w-BN (10-10) surface, 6.6-Å-thick slab
functional: revPBE
remark: doubtful: it includes the strain energy of another functional's geometry
surface energy σ: -1.00 J/m2

CoNiSnSi (P4mm), (110) surface, 9.1 Å film
functional: DFT-PBEsol
remark: doubtful: it includes the strain energy of another functional's geometry
surface energy σ: 0.94 J/m2

Ta2ZrC3 (010) surface (Immm, no. 71), 6.8-Å-thick slab
functional: DFT-PBE
average DOS within approximately ±0.2 eV of the Fermi level: 0.215 states/eV per atom

Pt3Co2Rh (101) surface (P4/mmm, no. 123), 10.6-Å-thick slab
functional: DFT-PBE
WF: 4.90 eV

quartz (SiO2) (P3_221, no. 154), (0001) surface, 5.5-Å-thick slab
functional: HSE06@PBE
IP: 9.67 eV
expt.: SiO2 (amorphous): ionisation energy 9.4 eV

BeBr2 (P3121), Al substituting for Be, 1 in 9
functional: DFT-PBE
total magnetic moment per cell: 0.998 μB
maximum spin magnetic moment on a single atom: 0.222 μB

Al2In3BP3Sb3 (P31m, no. 157)
functional: DFT-PBE
remark: doubtful: it includes the strain energy of another functional's geometry
mixing enthalpy with respect to P3m1 InAlPSb and P3m1 InBPSb: -13.76 meV per atom

In2AsSb (P3m1, no. 156)
functional: DFT-PBE
volume: 32.7 Å^3/atom

HfZrNbN3 (Fmm2)
functional: revPBE
theoretical band gap Eg: 0.00 eV

Sc3In2GaN6 (C2/m)
functional: DFT-PBE
E_form: -0.78 eV/atom

NiPt3Fe2 (001) surface (P2/m, no. 10), 13.2-Å-thick slab
functional: WC
magnetic moment per atom: 1.32 μB per atom

Mo6C5 (C2/m), (110) surface, 4.4 Å film
functional: r2SCAN+SOC
WF: 3.92 eV

Al5Ni3 (C2/m, no. 12), Ga_Al (next to 7 Al and 5 Ni), 1/20 substitution
functional: DFT-PBEsol
average DOS within approximately ±0.4 eV of the Fermi level: 0.407 states/eV per atom

ilmenite KSbO3
functional: DFT-PBEsol
volume: 15.4 Å^3/atom
expt.: volume 15.11 Å³/atom (diffraction)

zinc-blende SiGe
functional: SCAN
theoretical widest band gap in the vicinity of the Fermi level: 0.891 eV
theoretical gap between the highest occupied and lowest unoccupied levels: 0.891 eV
expt.: Si0.5Ge0.5 (alloy, amorphous): optical gap 1.43 eV (film, hydrogenated a-Si,Ge:H, about 50 at.% Ge, magnetron sputtered, Tauc plot)

rock-salt InN (001) surface, 4.7-Å-thick slab
functional: DFT-PBEsol
surface energy σ: 0.92 J/m2

ThIr3B2 (P6/mmm)
functional: DFT-r2SCAN
average DOS within approximately ±0.4 eV of the Fermi level: 0.349 states/eV per atom

Ge4S2SeTe (Pm, no. 6)
functional: HSE06@PBE
theoretical band gap Eg: 0.95 eV

AlCl3 (C2/m, no. 12), 2D form, 3 ML
functional: HSE06@PBE
IP: 8.79 eV

Cd4SeS3 (Pm-3m, no. 221)
functional: MACE-MPA-0 (machine-learned potential)
volume: 21.6 Å^3/atom

Si2CGe (P3m1), neutral Si vacancy (site 5 of 6), 36-atom cell
functional: GFN1-xTB (tight binding)
average DOS within approximately ±0.4 eV of the Fermi level: 0.269 states/eV per atom

CuPt-ordered Ga2AsSb (R3m, no. 160)
functional: PET-OMAD-S (machine-learned potential)
volume: 25.6 Å^3/atom

CdMgO2 (P-4m2, no. 115)
functional: r2SCAN0
theoretical band gap Eg: 3.51 eV

RuTe2 (Pa-3, no. 205)
functional: DFT-PBE
a-axis lattice constant: 6.461 Å
volumetric mass density: 8.775 g/cc
mean nearest-neighbour distance: 2.674 Å
shortest nearest-neighbor distance: 2.674 Å
expt.: a = 6.373 Å (pyrite type (C2)), density 9.066 g/cm³ (pyrite)

Bi2Sb2Se3Te3, neutral Te_Se (next to 3 Bi and 3 Sb) in a sheet, 20-atom simulation cell
functional: revTPSS
remark: doubtful
IP: 5.74 eV

Sb4SSe3I4 (Pm), neutral Sb vacancy (site 2 of 4), 24-atom cell, from the pure elements
functional: SevenNet-0+D3(BJ) (machine-learned potential)
formation enthalpy: 1.64 eV

Al2ScYN4 (R-3m, no. 166)
functional: MACE-MPA-0+D3(BJ) (machine-learned potential)
minimum optical phonon frequency ω_min at the Γ point (imaginary modes negative): 117.0 cm⁻¹

Zn2Cd5S7 (R3m, no. 160)
functional: MACE-MPA-0 (machine-learned potential)
elastic tensor component C44: 14.04 GPa
ν_VRH: 0.354

Ga3As2Bi (I-4m2), (100) surface, 6.3 Å film
functional: PBEsol+D3(BJ)
WF: 4.41 eV

Ga3PAsSb (100) surface (Imm2, no. 44), 8.2-Å-thick slab
functional: DFT-PBEsol
theoretical band gap Eg: 0.67 eV

SnSb2Se2Te2 (R3m, no. 160), 2D form, 2 ML
functional: DFT-HSE06
remark: doubtful: the step to a band edge, which was taken from another method's bands, may not hold here
IP: 5.28 eV

rock-salt RbCl (Fm-3m), (001) surface, 16.7 Å film
functional: MS2
EA: 0.83 eV
expt.: RbCl (Fm-3m): electron affinity 0.5 eV (film, photoelectric yield with synchrotron radiation)